Formula & Symmetry & Case & Method & Volume [Å³/atom] & experiment \\
\hline
tetragonal CsK4CuO2Se & P4/mmm, tetragonal & -0.75% [001] uniaxial strain & r2SCAN & 29.0 & - \\
hexagonal Al2O3 & P63/mmc, hexagonal & external pressure of 12 GPa & PET-OMat-S (machine-learned potential) & 8.8 & Al2O3 (R-3c) at ambient pressure: volume = 8.47 Å³/atom (diffraction) \\
orthorhombic Cr3Co & Pmmm, orthorhombic & - & HSE06 & 10.9 & - \\
rhombohedral CaMgTe2 & R-3m, rhombohedral & biaxial ε∥ = -1.2%, (0001) plane & MACE-MPA-0 (machine-learned potential) & 29.0 & - \\